Calculated properties

W8NbMo (space group P-1), -1.5% biaxial strain in the (001) plane / r2SCAN+SOC (remark: doubtful) / density of states within about 0.2 eV of the Fermi level: 0.403 states/eV per atom
rhombohedral trinickel carbide, +2% isotropic strain within the (10-10) plane / hybrid DFT (HSE06) / lowest optical phonon at the zone centre (negative if imaginary): 129.2 cm⁻¹
K2AuCoO4 (space group Pm, no. 6) / DFT (PBEsol) / net magnetic moment: 0.00 μB/atom
Nb2PtPd3 (space group Pmm2, no. 25) / hybrid DFT (HSE06) / volume: 15.5 Å³/atom
ordered Hg0.25Zn0.75S0.5Se0.5 (space group Pm, no. 6), +3% strain along [100], no Poisson relaxation / Stillinger-Weber (force field) / lowest optical phonon at the zone centre (negative if imaginary): 63.31 cm⁻¹
stannite-type copper cadmium tin selenide, +4.5% uniaxial strain parallel to [001] / DFT (PBEsol) / lowest optical phonon at the zone centre (negative if imaginary): 48.89 cm⁻¹
FrBiBr6 (space group R-3) / DFT (PBEsol) / calculated band gap: 0.00 eV
B11 TiCu, +1.2% isotropic strain within the (100) plane / DFT (PBEsol) / density of states within about 0.2 eV of the Fermi level: 0.609 states/eV per atom / mean Fermi velocity: 3.927 10⁵ m/s / energy relative to the unstrained cell: 2.284 meV/atom / mean in-plane stress, positive in tension: 2.076 GPa
erbium dialuminide (ErAl2) (space group P6/mmm, no. 191) / DFT (PBEsol) (remark: doubtful: the run may have ended in a false, metastable or unconverged electronic or spin state) / density of states within about 0.2 eV of the Fermi level: 3.233 states/eV per atom / mean Fermi velocity: 0.835 10⁵ m/s / spin polarisation near the Fermi level: -84.75 %
CuMnAs (space group P4/nmm, no. 129), -1% isotropic strain within the (001) plane / PBEsol+SOC (remark: not the ground state) / density of states within about 0.2 eV of the Fermi level: 0.629 states/eV per atom / largest spin moment on one atom: 2.682 μB / largest orbital moment on one atom, in size: 0.014 μB; vs experiment: CuMnAs (tetragonal Cu2Sb type, P4/nmm): ordered moment = 3.6 μB (film, for Mn, 300 K, neutron diffraction)
KAlSe2 (space group R-3m, no. 166) / PET-OMat-S (machine-learned potential) (remark: without LO-TO splitting) / highest zone-center phonon frequency: 349 cm-1
RbKAuSb (space group P2_1/m, no. 11) / PET-OMAD-S (machine-learned potential) / bulk modulus: 17 GPa
NbOCl2Br (space group C2/m, no. 12), external pressure of 2 GPa / HSE06+D3(BJ) (remark: without LO-TO splitting) / highest zone-center phonon frequency: 429 cm-1
Cs3AuI2 (space group I4/mmm, no. 139) / HISS+SOC / bulk modulus: 9 GPa
Ra2SrSe3 (space group Immm, no. 71) / DFT (PBEsol) / mean electronic relative permittivity: 5.389 / long-wavelength refractive index (mean over directions): 2.321
Ba3InO (space group Pm-3m, no. 221), +3% isotropic strain within the (001) plane / DFT (PBEsol) / volume: 32.8 Å³/atom
CdSbO2F (space group P2_1/m, no. 11), ε_biax = +1% in the (100) plane, all other strains zero / rVV10 (remark: without LO-TO splitting) / highest zone-center phonon frequency: 608 cm-1
WCu2In (space group P4/mmm, no. 123) / PET-MAD-S 1.6 (machine-learned potential) / shear modulus (Hill average): 43.89 GPa / Young's modulus (Hill average): 118.4 GPa / elastic constant C11: 255.3 GPa / elastic constant C12: 93.24 GPa / elastic constant C13: 103.3 GPa / elastic constant C33: 132.1 GPa
ordered SnS0.8Se0.2 (space group R-3m, no. 166) / r2SCAN+rVV10 / formation energy: -0.48 eV/atom
Co3Al2B2 (space group Cmmm, no. 65) / DFT (PBEsol) / bulk modulus: 204 GPa
RhIn (space group R-3m, no. 166) / DFT (LDA) / density of states within about 0.4 eV of the Fermi level: 0.493 states/eV per atom
TiAgZnGa (space group Pmmm, no. 47) / DFT (r2SCAN) / density: 7.669 g/cm³ / mean distance to the nearest neighbour: 2.718 Å / lattice constant a: 3.642 Å / lattice constant b: 4.035 Å / lattice constant c: 4.286 Å / mean distance from the Ag site to its 12 nearest neighbours: 2.824 Å
VPd2Pt (space group P4/mmm, no. 123), ε_biax = -2.4% in the (100) plane, all other strains zero / DFT (r2SCAN) / lowest optical phonon at the zone centre (negative if imaginary): 130.4 cm⁻¹
Ga2AlBSb4 (space group R3m, no. 160) / PET-MAD-S 1.6 (machine-learned potential) (remark: without LO-TO splitting) / highest zone-center phonon frequency: 538 cm-1